According to r²SCAN+rVV10, PdTa2Se6 (No. 12) has a formation enthalpy of -0.79 eV/atom.

At the r²SCAN+rVV10 level, FeF2·2H2O (No. 71) shows a formation enthalpy of -1.46 eV/atom.

At the r²SCAN+U level, VIBr (Imma) shows a formation enthalpy of -0.98 eV/atom.

At the r2SCAN level, NaTlO (No. 186) shows a formation enthalpy of -1.05 eV/atom.

According to HSEsol, Cs2Sb3 (Fmmm) has a formation enthalpy of -0.42 eV/atom.

At the r2SCAN level, Na5GaO4 (Pmmn) shows a formation enthalpy of -1.70 eV/atom.

According to r²SCAN+U, MgMn2O4 (No. 6) has a formation enthalpy of -2.21 eV/atom.

At the r²SCAN+rVV10 level, BaZrCl6 (R-3) shows a formation enthalpy of -2.46 eV/atom.

According to r²SCAN+U+rVV10, RbVWBr6 (No. 156) has a formation enthalpy of -1.12 eV/atom.

According to r2SCAN, LaRu2Zn2 (No. 129) has a formation enthalpy of -0.08 eV/atom.

According to r2SCAN, NbNiIr (No. 59) has a formation enthalpy of -0.33 eV/atom.

At the r2SCAN level, Ca2BN2(N3) (No. 166) shows a formation enthalpy of -0.85 eV/atom.

According to r2SCAN, zinc-blende ZnTe has a formation enthalpy of -0.57 eV/atom. Experiment gives ZnTe (F-43m) a formation enthalpy of -120 kJ/mol (298 K, thermochemical tables).

At the r²SCAN+U level, LiVSi2O6 (No. 60) shows a formation enthalpy of -2.90 eV/atom.

At the r²SCAN+rVV10 level, TlVS3 (No. 186) shows a formation enthalpy of -0.71 eV/atom.

At the r2SCAN level, TiNb2GaC2 (No. 194) shows a formation enthalpy of -0.76 eV/atom.

At the PBE level, SiB2O5 (Pnn2) (no spin) shows a formation enthalpy of -2.50 eV/atom.

According to r²SCAN+U, K2NiF6 (Fm-3m) has a formation enthalpy of -2.42 eV/atom. Measurements on it find a formation enthalpy of -1963 kJ/mol, or -2.261 eV per atom (at 298 K, by solution calorimetry).

According to r²SCAN+U, Li3MnF6 (No. 12) has a formation enthalpy of -2.98 eV/atom.

At the r2SCAN level, Zr2NbAl (No. 131) shows a formation enthalpy of -0.19 eV/atom.

According to r²SCAN+rVV10, Cs4CuO3 (No. 71) has a formation enthalpy of -1.07 eV/atom.

At the PBE level, SrOsPtB2 (No. 43) shows a formation enthalpy of -0.46 eV/atom.

At the PBEsol level, Na3Ca(SO4)2F (No. 23) shows a formation enthalpy of -2.12 eV/atom.

At the LAK level, Cs4Ba3Mg10P10 (No. 166) shows a formation enthalpy of -0.88 eV/atom.